We ran DFT-HSE06 on CsAu(IO<sub>3</sub>)<sub>4</sub> [P1, no. 1] and found that its calculated lowest direct bandgap is 3.56 eV. In the lab, CsAu(IO3)4 (C2) shows a band gap of 2.6 eV.
We ran DFT-HSE06 on β-NaFeO2-type MgSnN<sub>2</sub> and found that its calculated lowest direct bandgap is 2.30 eV. In experiments on MgSnN2 (alloy, Fm-3m), the band gap is 2.3 eV.
We ran DFT-HSE06 on KNa<sub>2</sub>Bi [Fm-3m, no. 225] and found that its calculated lowest direct bandgap is 0.46 eV.
When CsWO<sub>3</sub>(OH) [P2<sub>1</sub>/c, no. 14] is calculated with DFT-HSE06, the calculated lowest direct bandgap is 5.50 eV.